rhombohedral CoCuSi4 (space group R-3m, No. 166), (11-20) slab, 7.7 Å thick layer / DFT-PBE (remark: doubtful: it includes the strain energy of another functional's geometry) / surface energy σ 1.1 J/m^2
trigonal BGaNSb (space group P3m1, No. 156), neutral Ga monovacancy, relative to the pure elements, supercell of 36 atoms / DFT-PBEsol / formation energy -0.6 eV
Cu2InGaO4 (space group P-3m1), neutral Ga vacancy, 32-atom cell, from the pure elements / DFT-PBEsol / formation energy 6.5 eV
PtSTe (space group P3m1), sheet, 2 layers / DFT (LDA) (remark: doubtful) / work function 4.3 eV
rhombohedral Ca2N (space group R-3m, No. 166), (11-20) slab, 8.9 Å thick layer / DFT-PBEsol / work function 2.4 eV [measured: Ca2N (R-3m): work function = 3.5 eV (photoemission)]
rhombohedral AlGaO3 (space group R-3, No. 148), (10-11) slab, 12.1 Å thick layer / optB88-vdW / electron affinity χ 4.6 eV
Sn2GePb (space group P3m1), (11-20) surface, 9.0 Å film / DFT (LDA) (remark: doubtful) / near-Fermi-level density of states (DOS, window half-width ≈ 0.2 eV) 0.318 states/eV per atom
trigonal AgCr2O8Rb3 (space group P-3m1, No. 164) / DFT-PBE / V/N 18 Å³ per atom